{"compound": "ZnIn2S2Se2", "space_group": "P1, triclinic", "method": "GGA-PBEsol", "volume [Å³/atom]": 24.9}
{"compound": "Fe4Ir", "space_group": "I4/m, tetragonal", "system": "+2% uniaxial strain parallel to [110]", "method": "GGA-PBEsol", "volume [Å³/atom]": 11.9}
{"compound": "Cu2AuIn", "space_group": "P4/mmm, tetragonal", "method": "HSE", "volume [Å³/atom]": 15.7}
{"compound": "BaSr2Ga3", "space_group": "P-1, triclinic", "method": "SOGGA11", "volume [Å³/atom]": 40.9}
{"compound": "Ca2MgF6", "space_group": "I4/mmm", "method": "OFR2", "volume [Å³/atom]": 12.0}
{"compound": "Ca2SnO4", "space_group": "Pbam", "method": "AM05", "volume [Å³/atom]": 13.1, "measured": "volume = 13.02 Å³/atom (diffraction)"}
{"compound": "Y2ZrZn3", "space_group": "C2/m", "method": "MACE-MPA-0 (machine-learned potential)", "volume [Å³/atom]": 21.2}
{"compound": "Pt7Ni2", "space_group": "P-31m, trigonal", "method": "HSE", "volume [Å³/atom]": 14.6}
{"compound": "Re3SnGe2", "space_group": "P6/mmm, hexagonal", "method": "optB86b-vdW", "volume [Å³/atom]": 18.3}
{"compound": "InGaAl2N3As", "space_group": "Cm, monoclinic", "method": "GGA-PBEsol", "volume [Å³/atom]": 14.2}
{"compound": "Sc2Se3 (scandium sesquiselenide)", "space_group": "R-3, rhombohedral", "method": "DFT-LDA", "volume [Å³/atom]": 23.0}
{"compound": "HfTi5In2", "space_group": "Cmmm", "method": "PET-OMAD-S (machine-learned potential)", "volume [Å³/atom]": 18.1}
{"compound": "Cu2SnBr6", "space_group": "R-3", "method": "r2SCAN+D3(BJ)-ATM", "volume [Å³/atom]": 27.3}
{"compound": "CaTi2O5", "space_group": "C2, monoclinic", "method": "Hartree-Fock", "volume [Å³/atom]": 12.0}
{"compound": "Mn5Ge", "space_group": "P-3m1, trigonal", "method": "DFT-LDA", "remark": "doubtful", "volume [Å³/atom]": 10.6}
{"compound": "TiMo7", "space_group": "P4/mmm, tetragonal", "system": "-3% equibiaxial strain in (001)", "method": "HISS", "volume [Å³/atom]": 14.7}
{"compound": "RuAgZn2", "space_group": "P4/mmm", "method": "GGA-PBEsol", "volume [Å³/atom]": 13.9}
{"compound": "Sc4P3Se", "space_group": "I4/mmm, tetragonal", "method": "r²SCAN", "volume [Å³/atom]": 19.1}
{"compound": "Pb4ZnS3Se2", "space_group": "I4mm", "method": "GGA-PBEsol", "volume [Å³/atom]": 25.1}
{"compound": "antiperovskite Sr3PbO", "space_group": "Pm-3m", "method": "vdW-DF2", "volume [Å³/atom]": 29.5, "measured": "volume = 27.32 Å³/atom (diffraction)"}
{"compound": "Mg2CdSc6In3", "space_group": "C2/m, monoclinic", "method": "HISS", "volume [Å³/atom]": 22.3}
{"compound": "SbTe2", "space_group": "C2/m", "method": "DFT-LDA", "volume [Å³/atom]": 31.0}
{"compound": "SrYAuSeTe2", "space_group": "Cmcm, orthorhombic", "method": "r2SCAN+D3(BJ)-ATM", "volume [Å³/atom]": 28.2}
{"compound": "TiNbSi4", "space_group": "F222, orthorhombic", "method": "GGA-PBEsol", "volume [Å³/atom]": 14.1}
{"compound": "CdZnSeTe", "space_group": "R3m", "system": "+1.6% biaxial strain in the (10-10) plane", "method": "DFT-LDA", "volume [Å³/atom]": 28.2}
{"compound": "MnP-type nickel monosilicide", "space_group": "Pnma, orthorhombic", "system": "-2% uniaxial strain parallel to [100]", "method": "r2SCAN+rVV10", "volume [Å³/atom]": 11.7, "measured": "unstrained NiSi (Pnma): volume = 12.10 Å³/atom (diffraction)"}
{"compound": "KTl2TaSe4", "space_group": "I-42m, tetragonal", "method": "r2SCAN+D3(BJ)", "volume [Å³/atom]": 30.9}
{"compound": "Hg4Te3Se", "space_group": "Pm, monoclinic", "method": "rVV10", "volume [Å³/atom]": 33.0}
{"compound": "Ga7P2As4Sb", "space_group": "R3m, rhombohedral", "method": "GFN1-xTB (tight binding)", "volume [Å³/atom]": 24.2}
{"compound": "LiCd2AlSe4", "space_group": "I-4, tetragonal", "system": "under 2 GPa pressure", "method": "r²SCAN", "volume [Å³/atom]": 24.7}
{"compound": "Sc3VO4Br4", "space_group": "Fmm2, orthorhombic", "method": "CHGNet 0.3.0+D3(BJ) (machine-learned potential)", "volume [Å³/atom]": 20.2}
{"compound": "AuCuCoSn", "space_group": "P3m1, trigonal", "method": "GGA-PBEsol", "volume [Å³/atom]": 16.6}